| Formula | Space group | Theory | Result | measured |
|---|---|---|---|---|
| BiP2S7Tl2 | C2/c | HSEsol | a 23.010 angstrom; unit-cell edge length b 6.653 angstrom; lattice parameter c 18.649 angstrom; angle β between lattice vectors a and c 120.66 deg | - |
| P2Pd3S8 | P-3m1 | r2SCANh | a 7.053 angstrom; lattice parameter c 7.313 angstrom | a = 6.836, c = 7.239 Å (trigonal, single crystal) |
| La3CuO2S3 | Pnma | DFT-LDA | a 13.771 angstrom; unit-cell edge length b 3.861 angstrom; lattice parameter c 12.267 angstrom | a = 14.032, b = 3.934, c = 12.521 Å (diffraction, on the paper's own axes) |
| goslarite (ZnSO4·7H2O) | - | r2SCAN0 | a 6.706 angstrom; unit-cell edge length b 11.799 angstrom; lattice parameter c 11.956 angstrom | - |
| monazite-type O4SeSr | - | r2SCAN+D3 | a 6.839 angstrom; unit-cell edge length b 7.320 angstrom; lattice parameter c 8.633 angstrom; angle β between lattice vectors a and c 127.15 deg | b = 7.34 Å (single crystal, single-crystal X-ray diffraction, on the paper's own axes) |
| In3Yb | Pm-3m | r2SCAN+D3 | a 4.569 angstrom | a = 4.611 Å (diffraction) |
| CsLu7Se11 | Cmce | PBE0 | a 16.066 angstrom; unit-cell edge length b 13.949 angstrom; lattice parameter c 19.645 angstrom | a = 15.849, b = 13.858, c = 19.509 Å (293 K, diffraction, on the paper's own axes) |
| GdS3Sc | Pnma | B3LYP | a 7.084 angstrom; unit-cell edge length b 9.692 angstrom; lattice parameter c 6.532 angstrom | a = 7.036, b = 9.457, c = 6.383 Å (diffraction, on the paper's own axes) |